Calculated properties

r2SCAN+rVV10 predicts that K2Eu2BiSb (space group P4mm) has a calculated lowest direct bandgap of 0.19 eV and a calculated band gap in the presence of spin-orbit coupling of 0.00 eV.
DFT-r2SCAN predicts that Na2Eu(CO3)F3 (space group Pbca, #61) has a calculated lowest direct bandgap of 0.63 eV.
DFT-HSE06 gives orthorhombic LiMgN a calculated lowest direct bandgap of 3.48 eV and a calculated band gap in the presence of spin-orbit coupling of 3.48 eV. Experiment gives LiMgN (alloy, Fm-3m) a band gap of 3.3 eV and a band gap of 3.2 eV (photoacoustic spectroscopy).
DFT-HSE06 predicts that Cs3P2Cl9 (space group P-3m1, #164) has a calculated lowest direct bandgap of 2.80 eV and a calculated band gap in the presence of spin-orbit coupling of 2.75 eV.
DFT-HSE06 gives C18H14ClN3 (space group P-1, #2) a calculated lowest direct bandgap of 2.88 eV and a calculated band gap in the presence of spin-orbit coupling of 2.86 eV.
DFT-HSE06 gives ordered Sr0.5Ca0.5SnS2 (space group P2/m, #10) a calculated lowest direct bandgap of 1.76 eV, a calculated band gap in the presence of spin-orbit coupling of 1.72 eV and a calculated minimum direct band gap with spin-orbit coupling of 1.72 eV.
DFT-HSE06 gives SrMg2ZnF8 (space group Cmmm, #65) a calculated lowest direct bandgap of 8.17 eV and a calculated band gap in the presence of spin-orbit coupling of 7.98 eV.
DFT-HSE06 gives C15H12CrN2O2S2 (space group P-1) a calculated lowest direct bandgap of 3.13 eV and a calculated band gap in the presence of spin-orbit coupling of 3.05 eV.
DFT-HSE06 predicts that CsCu2Br3 (space group Cmcm, #63) has a calculated lowest direct bandgap of 3.09 eV and a calculated band gap in the presence of spin-orbit coupling of 3.08 eV. When CsCu2Br3 (Cmcm) is measured, the optical gap is 3.89 eV (powder, photoluminescence excitation peak at room temperature).
DFT-HSE06 gives C5H5BBrF4N (space group C2/c, #15) a calculated lowest direct bandgap of 4.88 eV and a calculated band gap in the presence of spin-orbit coupling of 4.76 eV.
DFT-HSE06 predicts that Cl3F (space group Cmc21, #36) has a calculated lowest direct bandgap of 4.04 eV and a calculated band gap in the presence of spin-orbit coupling of 3.78 eV.
DFT-HSE06 predicts that UNp4S10 (space group I4/m, #87) has a calculated lowest direct bandgap of 1.99 eV.